Calculated properties

Au [Im$\bar{3}$m, no. 229] by PBE -> electronic DOS in a window of about ±0.2 eV centered on the Fermi energy 0.292 states/eV per atom, mean magnitude of the group velocity on the Fermi surface 13.77 10⁵ m/s
SnMgO$_{2}$ [Cm, no. 8], substitutional nitrogen impurity at the oxygen site (site 5 of 6), 1-in-16 replacement by r2SCAN+D3(BJ)-ATM -> net spin magnetization integrated over the cell 1 Bohr magnetons, highest spin moment of any atom 0.194 Bohr magnetons
NaK$_{2}$Cl$_{3}$(110) [I4/mmm, no. 139], 9.3 Å thin film by PBE -> mean NN distance 2.924 Å, film thickness (nucleus to nucleus) 6.389 Å, minimum interatomic distance 2.759 Å
Li2MnV3O8 [R3], neutral O vacancy (next to 1 Mn and 3 V), 28-atom cell, from the pure elements by PBEsol (remark: doubtful: it includes the strain energy of another functional's geometry) -> E$_{form}$ 5.0 eV
CuCaP(11$\bar{2}$0) [P6$_{3}$/mmc, no. 194], 6.0 Å thin film by PBEsol -> specific surface energy 1.3 J m-2
CuAu$_{2}$(0001) [P$\bar{3}$m1, no. 164], 13.3 Å thin film by PBE -> calculated bandgap 0.0 eV
Cu$_{3}$Co(001) [C2/c, no. 15], 3.5 Å thin film by MEAM (force field) -> specific surface energy 1.5 J m-2
B19 PtTi, neutral antisite platinum on the titanium sublattice, 32-atom simulation cell, Ti-rich chemical potentials by PBE -> E$_{form}$ 2.1 eV
In3GaAlAs5 [R3m], (11-20) surface, 6.3 Å film by TPSS -> calculated bandgap 0.4 eV
AlGa$_{4}$InP$_{6}$ [P1, no. 1], neutral antisite gallium on the phosphorus sublattice (site 2 of 6), 24-atom host supercell, chemical potentials taken from the elemental phases by PBEsol (remark: doubtful) -> E$_{form}$ 2.5 eV
B1 ZnO by PBEsol -> cell volume per atom 10 A^3/atom; vs experimental value: ZnO (P63mc): volume = 11.90 Å³/atom (298 K, diffraction)
TiZrCN [R3m], Si substituting for C, 1 in 7 by PET-OMAD-S (machine-learned potential) -> substitution energy 3.1 eV
Cu [Fm$\bar{3}$m, no. 225], substitutional manganese dopant, 1-in-27 replacement by PBEsol -> electronic DOS in a window of about ±0.4 eV centered on the Fermi energy 0.334 states/eV per atom, spin polarization near the Fermi level -16.43 %, net spin magnetization integrated over the cell 3.613 Bohr magnetons, highest spin moment of any atom 3.365 Bohr magnetons
ordered HfTe$_{1.5}$S$_{1.5}$, 2D sheet, biaxial strain ε$_{∥}$ = +1% by PBEsol -> length of lattice vector a 3.713 Å, length of lattice vector b 5.962 Å, height difference Δz between the highest and lowest atoms 6.419 Å
Nb$_{2}$TaTiC$_{4}$ [P4mm, no. 99] by PBEsol -> electronic DOS in a window of about ±0.4 eV centered on the Fermi energy 0.328 states/eV per atom
ordered Si$_{0.625}$Ge$_{0.375}$ [P$\bar{4}$3m, no. 215] by LDA -> largest normal-mode wavenumber at the simulation cell's Brillouin-zone center 476.5 cm⁻¹, ΔH$_{mix}$ from the Fd$\bar{3}$m end members Ge and Si 11.98 meV atom⁻¹
Li2TaNbO6 [R3], neutral Ta vacancy, 40-atom cell, from the pure elements by PBE -> E$_{form}$ 17.3 eV
Pd$_{2}$LaGe$_{2}$(100) [I4/mmm, no. 139], 6.5 Å thin film by r2SCAN -> electronic DOS in a window of about ±0.2 eV centered on the Fermi energy 0.817 states/eV per atom
HgCdSSe(11$\bar{2}$0) [R3m, no. 160], 6.3 Å thin film by PBE -> calculated E$_{g}$ (direct) 1.392 eV
TaW3Mo2 [Amm2] by r2SCAN -> cell volume per atom 16 A^3/atom
Mo [Im-3m], (110) surface, 8.9 Å film by PBEsol (remark: doubtful: it includes the strain energy of another functional's geometry) -> specific surface energy 3.2 J m-2; vs experimental value: Mo (Im-3m): mean surface energy = 1.96 J/m² (solid at melting point)
chalcopyrite AlAgSe$_{2}$(110), 10.7 Å thin film by PET-MAD-S 1.6 (machine-learned potential) -> specific surface energy 0.4 J m-2
rutile TiO2 [P42/mnm], (001) surface, 7.4 Å film by PBE+U (remark: doubtful: it includes the strain energy of another functional's geometry) -> specific surface energy 1.8 J m-2; vs experimental value: TiO2 (rutile, P42/mnm): mean surface energy = 2.2 J/m² (calorimetry)
GaAl4N5 [C2/m], neutral Al vacancy (site 2 of 2), 30-atom cell, from the pure elements by MACE-MPA-0 (machine-learned potential) -> E$_{form}$ 5.6 eV
Hf2ZrS6 [R-3], sheet, 1 layer by PBE+D3(BJ) -> energy of cleavage 0.4 J m-2
W2TiMoSi8 [P-1, no. 2] by rVV10 (remark: doubtful: it includes the strain energy of another functional's geometry) -> ΔE$_{f}$ -0.3 eV/atom
NiMoSi, thin film exposing the (110) face, roughly 10 angstroms thick, using the ordered phase's crystallographic axes by PBE -> electronic DOS in a window of about ±0.2 eV centered on the Fermi energy 1.078 states/eV per atom, spin polarization near the Fermi level 44.88 %, highest spin moment of any atom 0.726 Bohr magnetons
9R Li [R$\bar{3}$m, no. 166], substitutional cadmium dopant (site 2 of 2), 1-in-48 replacement by PBEsol -> electronic DOS in a window of about ±0.4 eV centered on the Fermi energy 0.439 states/eV per atom
GaCuSSe(010) [Cc, no. 9], 7.7 Å thin film by PBEsol -> EA 4.0 eV
Al$_{3}$Co(11$\bar{2}$0) [R$\bar{3}$m, no. 166], 5.6 Å thin film by r2SCAN (remark: doubtful: it includes the strain energy of another functional's geometry) -> specific surface energy 1.5 J m-2
HfO$_{2}$(100) [Pca2$_{1}$, no. 29], 10.4 Å thin film by PBEsol (remark: doubtful: the cells may differ in a second way, such as a distortion that only some of them made, so their differences needn't come from the stated change) -> calculated bandgap 4.2 eV; vs experimental value: bulk HfO2 (monoclinic, P21/c): band gap = 5.7 eV
NiPd(11$\bar{2}$0) [R$\bar{3}$m, no. 166], 4.0 Å thin film by LDA -> specific surface energy 2.6 J m-2